{"formula": "lithium niobium oxide (LiNbO2)", "sg": "No. 194", "case": "+1% equibiaxial strain in (11-20)", "xc": "PBEsol", "computed lowest direct band-gap energy E_dir [eV]": 1.563}
{"formula": "barium nickel sulfide (BaNiS2)", "sg": "No. 129", "case": "uniaxial strain ε = +1% along [110]", "xc": "PET-MAD-S 1.6 (machine-learned potential)", "volume per atom [Å^3/atom]": 21.7, "experiment": "unstrained BaNiS2 (P4/nmm): volume 21.82 Å³/atom (diffraction)"}
{"formula": "tantalum niobium nitride (TaNb5N6)", "sg": "No. 12", "case": "-1% equibiaxial strain in (001)", "xc": "PBEsol", "a [Å]": 15.90, "b-axis lattice constant [Å]": 3.045, "lattice parameter c [Å]": 5.446, "theoretical density [g/cm3]": 9.721, "mean NN distance [Å]": 2.146, "minimum distance from N to its nearest neighbors [Å]": 2.093}
{"formula": "magnesium copper oxide (MgCuO2)", "sg": "No. 187", "case": "+1% equibiaxial strain in (0001)", "xc": "PBEsol+U", "volume per atom [Å^3/atom]": 11.1}